{"compound": "Sr2Zn2InGa5", "space_group": "C2", "method": "PBEsol", "volume [Å³ per atom]": 20.9}
{"compound": "orthorhombic Ge2 Hf2 Ni4 Si2 Zr1", "space_group": "Imm2", "method": "PBEsol", "volume [Å³ per atom]": 14.1}
{"compound": "tetragonal Cd1 K1 Na1 S4 Sn1", "space_group": "I-4", "method": "HSE06", "volume [Å³ per atom]": 27.4}
{"compound": "YMoN3", "space_group": "C2/c", "method": "r2SCAN", "volume [Å³ per atom]": 14.9}
{"compound": "cubic cesium rubidium chromium fluoride (CsRb2CrF6)", "space_group": "Fm-3m", "method": "HSE06", "volume [Å³ per atom]": 20.6}
{"compound": "rhombohedral Ge1 Sb1 Se3", "space_group": "R-3", "method": "rev-vdW-DF2", "volume [Å³ per atom]": 26.8}
{"compound": "orthorhombic intermetallic LaGa4Al", "space_group": "Cmcm", "method": "PBEsol", "volume [Å³ per atom]": 19.7}
{"compound": "orthorhombic ordered LaGa0.75Al0.25", "space_group": "Pmm2", "method": "PBEsol", "volume [Å³ per atom]": 26.8}
{"compound": "monoclinic cobalt gallium tin germanide (Co3Ga2SnGe)", "space_group": "C2/c", "method": "r2SCAN", "volume [Å³ per atom]": 14.0}
{"compound": "monoclinic zirconium titanium ruthenium nitride (Zr2Ti3RuN6)", "space_group": "C2/m", "method": "PBEsol", "volume [Å³ per atom]": 10.2}
{"compound": "orthorhombic intermetallic NbPdAu7", "space_group": "Imm2", "method": "PET-OMAD-S (machine-learned potential)", "volume [Å³ per atom]": 16.7}
{"compound": "monoclinic barium yttrium copper selenide (BaYCuSe3)", "space_group": "P2_1/m", "method": "r2SCAN", "volume [Å³ per atom]": 27.2}
{"compound": "trigonal intermetallic MnCo2Fe3", "space_group": "P-3m1", "method": "PBEsol", "volume [Å³ per atom]": 10.9}
{"compound": "monoclinic C1 N1 S2 Y4", "space_group": "P2/m", "method": "PET-OMat-S (machine-learned potential)", "volume [Å³ per atom]": 18.3}
{"compound": "orthorhombic intermetallic VPt3", "space_group": "Pmmn", "expt.": "VPt3 (Pm-3m): volume = 14.49 Å³/atom (diffraction)", "method": "PBEsol", "volume [Å³ per atom]": 14.4}
{"compound": "tetragonal zirconium cobalt arsenide (ZrCo2As2)", "space_group": "P4/nmm", "method": "PBEsol", "volume [Å³ per atom]": 14.3}
{"compound": "rhombohedral intermetallic HfFeNi4", "space_group": "R3m", "method": "PET-OMat-S (machine-learned potential)", "volume [Å³ per atom]": 12.6}
{"compound": "tetragonal intermetallic Co8Ga", "space_group": "I4/mmm", "method": "PBEsol", "volume [Å³ per atom]": 10.7}
{"compound": "rhombohedral Ca1 Cd2 O6 Te1", "space_group": "R3", "method": "SevenNet-0 (machine-learned potential)", "volume [Å³ per atom]": 13.7}
{"compound": "tetragonal ordered Hf1.5Ti1.5Ni2Zn", "space_group": "I4/mmm", "method": "PET-OMat-S (machine-learned potential)", "volume [Å³ per atom]": 15.5}
{"compound": "triclinic ordered FeGe4As1.5P2.5", "space_group": "P1", "method": "PBEsol", "volume [Å³ per atom]": 17.9}
{"compound": "BeSiAs2", "space_group": "Pmn21", "method": "SevenNet-0 (machine-learned potential)", "volume [Å³ per atom]": 19.3}
{"compound": "tetragonal Ge2 Si1 Ta1", "space_group": "P-4m2", "method": "PBEsol", "volume [Å³ per atom]": 23.1}
{"compound": "Ag3Br4Cl", "space_group": "Cm", "method": "PET-OMat-S (machine-learned potential)", "volume [Å³ per atom]": 30.1}